With CHGNet 0.3.0 (machine-learned potential), we obtain for Al2In2PAs3 [C2/m] (+1.2% biaxial strain in the (001) plane) (remark: without LO-TO splitting) a highest optical phonon frequency at Γ of 357 cm^-1.
With hybrid DFT (HSE06), we obtain for Ca₄Mg₂BiAsSb₂ [No. 6] (remark: without LO-TO splitting) a highest optical phonon frequency at Γ of 296 cm^-1.
Calculations on chalcopyrite BeGeN₂ with DFT-PBEsol (remark: without LO-TO splitting) yield a highest optical phonon frequency at Γ of 772 cm^-1.
With DFT-PBEsol, we obtain for Sn₄As₇N [No. 146] (remark: without LO-TO splitting) a highest optical phonon frequency at Γ of 464 cm^-1.
With SevenNet-l3i5 (machine-learned potential), we obtain for K₂Na₂ThS₄ [No. 12] (remark: without LO-TO splitting) a highest optical phonon frequency at Γ of 282 cm^-1.
With PET-MAD-S 1.6 (machine-learned potential), we obtain for LuCuCd [No. 194] (remark: without LO-TO splitting) a highest optical phonon frequency at Γ of 175 cm^-1.
Calculations on AlN [F-43m] (+1.5% uniaxial strain along [111]) with DFT-PBEsol (remark: without LO-TO splitting) yield a highest optical phonon frequency at Γ of 646 cm^-1. In experiments on AlN (F-43m), the highest zone-centre phonon is 646 cm⁻¹ (film, infrared spectroscopic ellipsometry).
With hybrid DFT (HSE06), we obtain for Sc₂GeSe [No. 194] (remark: without LO-TO splitting) a highest optical phonon frequency at Γ of 306 cm^-1.
Calculations on ZnBe₄Se₂Te₃ [No. 119] with DFT (r2SCAN) (remark: without LO-TO splitting) yield a highest optical phonon frequency at Γ of 540 cm^-1.
With BEEF-vdW, we obtain for HgGaAsS [No. 160] (remark: without LO-TO splitting) a highest optical phonon frequency at Γ of 302 cm^-1.
Calculations on MoV [No. 221] with vdW-DF2 (remark: without LO-TO splitting) yield a highest optical phonon frequency at Γ of 271 cm^-1.
Calculations on Zr₃TiC [No. 221] with DFT-PBEsol (remark: without LO-TO splitting) yield a highest optical phonon frequency at Γ of 547 cm^-1.
With DFT-PBEsol, we obtain for ZrCu2In [Fm-3m] (at 4 GPa) (remark: without LO-TO splitting) a highest optical phonon frequency at Γ of 205 cm^-1.
Calculations on BaCu2SiS3Se [P1] (on the lattice of BaCu2GeS3Se) with PET-MAD-S 1.6 (machine-learned potential) (remark: without LO-TO splitting) yield a highest optical phonon frequency at Γ of 488 cm^-1.
Calculations on rhombohedral bismuth selenide [No. 166] (under uniaxial strain of -4.5% in the [0001] direction) with PET-OMAD-S+D3(BJ) (machine-learned potential) (remark: without LO-TO splitting) yield a highest optical phonon frequency at Γ of 181 cm^-1. In experiments on unstrained Bi2Se3 (R-3m), the highest zone-centre phonon is 180 cm⁻¹ (bulk A1g(2) mode, cooled in He-flow cryostat, Raman scattering).
With DFT (r2SCAN), we obtain for Li₅AuO₄ [No. 12] (remark: without LO-TO splitting) a highest optical phonon frequency at Γ of 643 cm^-1.
With DFT (LDA), we obtain for ordered LiBa₀.₅Ca₀.₅Sb [No. 164] (remark: without LO-TO splitting) a highest optical phonon frequency at Γ of 376 cm^-1.
With hybrid DFT (HSE06), we obtain for ordered In₀.₅Al₀.₅P₀.₅As₀.₅ [No. 25] (under uniaxial strain of +1.5% in the [001] direction) (remark: without LO-TO splitting) a highest optical phonon frequency at Γ of 418 cm^-1.
With DFT (r2SCAN), we obtain for TiSi₃C₄ [No. 156] (external pressure of 2.5 GPa) (remark: without LO-TO splitting) a highest optical phonon frequency at Γ of 886 cm^-1.
With PET-OMat-S (machine-learned potential), we obtain for NiPtAl₂ [No. 225] (remark: without LO-TO splitting) a highest optical phonon frequency at Γ of 305 cm^-1.
With PET-OMat-S+D3(BJ) (machine-learned potential), we obtain for IO2F [Cc] (+1% biaxial strain in the (010) plane) (remark: without LO-TO splitting) a highest optical phonon frequency at Γ of 853 cm^-1.
Calculations on MoPt3Al2 [P4/mmm] (on the lattice of MoRu3Al2) with DFT-PBEsol (remark: without LO-TO splitting) yield a highest optical phonon frequency at Γ of 369 cm^-1.
Calculations on MnP-type tungsten phosphide [No. 62] with PET-OMAD-S (machine-learned potential) (remark: without LO-TO splitting) yield a highest optical phonon frequency at Γ of 424 cm^-1.
With PET-OMAD-S (machine-learned potential), we obtain for φ-AgIn2 [I4/mcm] (remark: without LO-TO splitting) a highest optical phonon frequency at Γ of 179 cm^-1.